Within DFT (PBEsol), ScBP2 in P-3m1, trigonal (at 5 GPa) is found to have a volume per atom of 14.1 Å³ per atom. Within GFN1-xTB (tight binding), NbWMoS6 in Cm (+2% biaxial strain in the (100) plane, other dimensions held) is found to have a calculated bandgap energy of 0.00 eV. Within MACE-MPA-0 (machine-learned potential), Ba2PbNbO6 in P4/mmm, tetragonal is found to have a volume per atom of 16.3 Å³ per atom. La3Ga5MnO14 in P321 was studied in r2SCAN meta-GGA, where its highest spin magnetic moment among all atomic sites equals 2.910 μB. YGaAl2O6 in Cm was studied in MACE-MPA-0 (machine-learned potential), where its volume per atom equals 11.6 Å³ per atom. ThLa in Pm-3m, cubic was studied in DFT (PBEsol), where its ρ_calc equals 9.682 g/cm3, its nearest-neighbor distance averaged over all atoms equals 3.457 angstrom, its cell length a equals 3.992 angstrom and its avg. NN distance at the La site (8 neighbors) equals 3.457 angstrom. Experiment gives CsFe2Se3 (Cmcm) a = 9.834, b = 11.828, c = 5.673 Å (single crystal, single-crystal diffraction, on the paper's own axes). Within DFT (PBE), CsFe2Se3 in Cmcm, orthorhombic (remark: not the ground state; doubtful) is found to have a b-axis lattice constant of 12.63 angstrom and a nearest-neighbor distance averaged over all atoms of 2.591 angstrom. When Fe0.5Ni0.5 (alloy, Fm-3m) is measured, the saturation moment per atom is 1.65 μB (magnetisation). NiFe in Pm-3m, cubic was studied in r2SCAN meta-GGA, where its magnetization M equals 1.87 μB per atom. La3Ti2N3O4 in I-4m2, tetragonal was studied in DFT (PBE), where its CBM effective mass equals 0.47 m_e. La2Pt2GaAs in Imm2, orthorhombic was studied in DFT (PBEsol), where its electronic DOS in a window of about ±0.2 eV centered on the Fermi energy equals 0.485 states/eV per atom. HfWO5 in I4mm, tetragonal (at 3 GPa) was studied in PET-MAD-S 1.6 (machine-learned potential), where its volume per atom equals 18.6 Å³ per atom. FeCoO2 in P3m1, trigonal (+1.5% uniaxial strain along [0001]) was studied in vdW-DF-C09, where its magnetization M equals 1.69 μB per atom. Within DFT (PBE), ordered Sn0.25Si0.75 in R3, rhombohedral is found to have a ρ_calc of 3.542 g/cm3, a nearest-neighbor distance averaged over all atoms of 2.430 angstrom, a cell length a of 7.020 angstrom, a c of 20.06 angstrom and an avg. NN distance at the Sn site (4 neighbors) of 2.632 angstrom. Within DFT (PBE), a two-dimensional structure of SnSeTe (remark: doubtful) is found to have a work function of 5.04 eV. In experiments on Co (Fm-3m), the bulk modulus is 187 GPa (fcc). Within revPBE, fcc Co is found to have a compression modulus of 198 GPa. A two-dimensional structure of GaS (on the lattice of GaSe) was studied in HSE06@PBE, where its E_vac − E_VBM equals 6.49 eV.